Computed values

r2SCAN gives SrPt2 [No. 194] a volume per atom of 20.1 A^3/atom.

rev-vdW-DF2 predicts that Rb2NaGaAs2 [No. 51] has a volume per atom of 32.1 A^3/atom.

r²SCAN+rVV10 gives Tl2Hg3Se3S [C2] a volume per atom of 27.2 A^3/atom.

r2SCAN predicts that yavapaiite-type BaTi(PO4)2 has a volume per atom of 13.9 A^3/atom.

r²SCAN+rVV10 predicts that Li4Ca3V2N6 [No. 12] has a volume per atom of 11.7 A^3/atom.

r2SCAN predicts that Li2Ti2O5 [No. 74] (spin-restricted) has a volume per atom of 11.3 A^3/atom.

PBE predicts that MgInAlS4 [I-4] has a volume per atom of 24.2 A^3/atom.

r²SCAN+rVV10 gives LaZrPN4 [No. 63] a volume per atom of 12.8 A^3/atom.

r2SCAN predicts that Ba2FeTaO6 [No. 225] has a volume per atom of 13.4 A^3/atom.

r2SCAN predicts that Cs2Cd3Pb [No. 194] has a volume per atom of 35.8 A^3/atom.

r2SCAN gives SrGa3Si3 [No. 223] a volume per atom of 23.1 A^3/atom.

r2SCAN predicts that ZrTiAs [No. 62] has a volume per atom of 17.7 A^3/atom.

r²SCAN+U predicts that Li2CrO3 [No. 12] has a volume per atom of 8.5 A^3/atom.

r2SCAN predicts that Tl3(CO3)F [P63/m] has a volume per atom of 18.4 A^3/atom. As measured, Tl3(CO3)F (P21/m) has a volume of 18.27 Å³/atom (diffraction).

PBE0 predicts that LiAlS2 [No. 33] has a volume per atom of 19.9 A^3/atom.

r2SCAN gives Be9B40 [No. 1] a volume per atom of 7.4 A^3/atom.

r2SCAN predicts that RbWF7 [No. 146] has a volume per atom of 17.2 A^3/atom.

r²SCAN+rVV10 predicts that Li2Mn3S4 [Pban] has a volume per atom of 20.0 A^3/atom.

r2SCAN predicts that Li3PtBi [No. 160] has a volume per atom of 17.2 A^3/atom.

r²SCAN+U predicts that Hg2FeWO6 [P-1] has a volume per atom of 19.7 A^3/atom.

PBE predicts that FeNiGe [No. 62] has a volume per atom of 12.3 A^3/atom.

r2SCAN gives NaCo3CrS5 [Cm] a volume per atom of 17.9 A^3/atom.

PBE gives CaLa2S4 [No. 122] a volume per atom of 23.5 A^3/atom.

r2SCAN predicts that YTaO4 [I41/amd] has a volume per atom of 14.6 A^3/atom. Experimentally, YTaO4 (P2/c) has a volume of 12.25 Å³/atom (diffraction).